Calculated properties

We ran DFT (PBEsol) on Sc3ZrCu2 in P4/mmm ((001) in-plane biaxial strain of +2.4%, no out-of-plane cell relaxation) (remark: without LO-TO splitting) and found that its highest optical phonon frequency at Γ is 213 cm^-1. We ran r2SCAN+rVV10 on 2H-MoTe2 and found that its length of lattice vector a is 3.542 Å, its lattice parameter c is 14.18 Å, its density is 7.568 g/cm^3, its mean nearest-neighbour (NN) spacing is 2.721 Å and its shortest Mo nearest-neighbor distance is 2.721 Å. Experiment gives it a = 3.52, c = 13.91 Å (single crystal, 100 K, single-crystal X-ray diffraction) and a density of 7.7 g/cm³ (hexagonal, 298 K).